Simulation summary

Q: What does DFT (PBEsol) give for Sc3Ga5BAl3N12 [P31m] (-3% biaxial strain in the (10-10) plane) (remark: without LO-TO splitting)?
A: The ω_max(Γ) is 846 cm-1.

Q: What does DFT (PBE) give for ordered NaTa0.5Nb0.5O3 [R3] (+1.5% biaxial strain in the (0001) plane, other dimensions held) (remark: without LO-TO splitting)?
A: The ω_max(Γ) is 752 cm-1.

Task: estimate the r2SCAN meta-GGA result for C15 CaPd2 (remark: without LO-TO splitting).
Answer: ω_max(Γ) 250 cm-1

Task: estimate the PBE+D3(BJ) result for ordered MoSe1.5Te0.5 [P3m1] (+1% biaxial strain in the (0001) plane, other dimensions held) (remark: without LO-TO splitting).
Answer: ω_max(Γ) 339 cm-1

Task: estimate the PET-OMat-S (machine-learned potential) result for Bi2TiAlO6 [P4/mmm] (remark: without LO-TO splitting).
Answer: ω_max(Γ) 645 cm-1

Q: What does SevenNet-l3i5 (machine-learned potential) give for Th3Si2 [P4/mbm] (+1% biaxial strain in the (100) plane) (remark: without LO-TO splitting)?
A: The ω_max(Γ) is 302 cm-1.

Q: What does MACE-MPA-0 (machine-learned potential) give for HfGeSiSe6 [P2] (remark: without LO-TO splitting)?
A: The ω_max(Γ) is 395 cm-1.

Q: What does PET-OMAD-S+D3(BJ) (machine-learned potential) give for In2NCl [R3m] (remark: without LO-TO splitting)?
A: The ω_max(Γ) is 539 cm-1.

Q: What does r2SCAN meta-GGA give for Ti2N2O [Cmc21] (remark: without LO-TO splitting)?
A: The ω_max(Γ) is 879 cm-1.

Task: estimate the SevenNet-l3i5 (machine-learned potential) result for MnCoB2 [I-4m2] (remark: without LO-TO splitting).
Answer: ω_max(Γ) 613 cm-1

Q: What does DFT (PBEsol) give for B2 CoFe [Pm-3m] (remark: without LO-TO splitting)?
A: The ω_max(Γ) is 254 cm-1.

Q: What does PET-OMat-S (machine-learned potential) give for ordered Ba0.5Sr0.5In2As2 [P-3m1] (remark: without LO-TO splitting)?
A: The ω_max(Γ) is 192 cm-1.

Task: estimate the LAK result for β-gallium nitride (remark: without LO-TO splitting).
Answer: ω_max(Γ) 493 cm-1
Measurements on it find a highest zone-centre phonon of 552 cm⁻¹.

Q: What does Stillinger-Weber (force field) give for Cd3ZnSe4 [P3m1] (remark: without LO-TO splitting)?
A: The ω_max(Γ) is 311 cm-1.

Q: What does DFT (PBE) give for Be12Pt [I4/mmm] (+1.5% uniaxial strain along [001]) (remark: without LO-TO splitting)?
A: The ω_max(Γ) is 819 cm-1.

Task: estimate the DFT-LDA result for NaAg3S2 [Fd-3m] (remark: without LO-TO splitting).
Answer: ω_max(Γ) 310 cm-1

Task: estimate the DFT (PBEsol) result for IrCu [P-6m2] (-2.25% uniaxial strain along [1-100], other dimensions held) (remark: without LO-TO splitting).
Answer: ω_max(Γ) 258 cm-1

Task: estimate the PW91 result for KMgAs [P4/nmm] (+3% biaxial strain in the (100) plane, other dimensions held) (remark: without LO-TO splitting).
Answer: ω_max(Γ) 278 cm-1

Task: estimate the DFT (PBEsol) result for Pb4TeSe3 [Pm-3m] (-3.6% uniaxial strain along [111], other dimensions held) (remark: without LO-TO splitting).
Answer: ω_max(Γ) 119 cm-1

Q: What does DFT (PBEsol) give for YScIn2N4 [R-3m] (-4.5% uniaxial strain along [11-20]) (remark: without LO-TO splitting)?
A: The ω_max(Γ) is 605 cm-1.

Task: estimate the PET-OMAD-S (machine-learned potential) result for YOs4Sb12 [Im-3] (remark: without LO-TO splitting).
Answer: ω_max(Γ) 206 cm-1

Q: What does DFT (PBEsol) give for titanium orthosilicate [Cmmm] (+0.75% biaxial strain in the (001) plane) (remark: without LO-TO splitting)?
A: The ω_max(Γ) is 834 cm-1.

Q: What does SevenNet-0+D3(BJ) (machine-learned potential) give for InScAl2O6 [P21/c] (remark: without LO-TO splitting)?
A: The ω_max(Γ) is 781 cm-1.

Task: estimate the DFT (PBEsol) result for europium(II) hydride [Fm-3m] (remark: without LO-TO splitting).
Answer: ω_max(Γ) 962 cm-1

Task: estimate the SevenNet-l3i5 (machine-learned potential) result for TaCrRu2N4 [P3m1] (remark: without LO-TO splitting).
Answer: ω_max(Γ) 681 cm-1

Task: estimate the MACE-MPA-0 (machine-learned potential) result for Cs3BrI2 [P4/mmm] (+0.5% biaxial strain in the (001) plane) (remark: without LO-TO splitting).
Answer: ω_max(Γ) 116 cm-1

Q: What does DFT (PBEsol) give for alpha′-Ag3In (remark: without LO-TO splitting)?
A: The ω_max(Γ) is 158 cm-1.

Q: What does DFT (PBE) give for CaF2-type nickel disilicide (remark: without LO-TO splitting)?
A: The ω_max(Γ) is 317 cm-1.

Task: estimate the MACE-MPA-0 (machine-learned potential) result for ordered CuIn0.5Al0.5O2 [P2/m] (remark: without LO-TO splitting).
Answer: ω_max(Γ) 655 cm-1

Q: What does DFT (PBE) give for chalcopyrite-type LiPN2 (-1.5% biaxial strain in the (001) plane) (remark: without LO-TO splitting)?
A: The ω_max(Γ) is 1022 cm-1.

Task: estimate the r2SCAN meta-GGA result for cubic ZrO2 [Fm-3m] (remark: without LO-TO splitting).
Answer: ω_max(Γ) 574 cm-1
In the lab, ZrO2 (monoclinic, P21/c) shows a highest zone-centre phonon of 753 cm⁻¹ (powder, Raman spectroscopy).

Task: estimate the MACE-MPA-0 (machine-learned potential) result for GeSi3 [Pmn21] (-0.75% biaxial strain in the (001) plane) (remark: without LO-TO splitting).
Answer: ω_max(Γ) 413 cm-1
As measured, Si0.75Ge0.25 (diamond-type random alloy, Fd-3m) has a highest zone-centre phonon of 502 cm⁻¹ (film, 300 K, Raman scattering).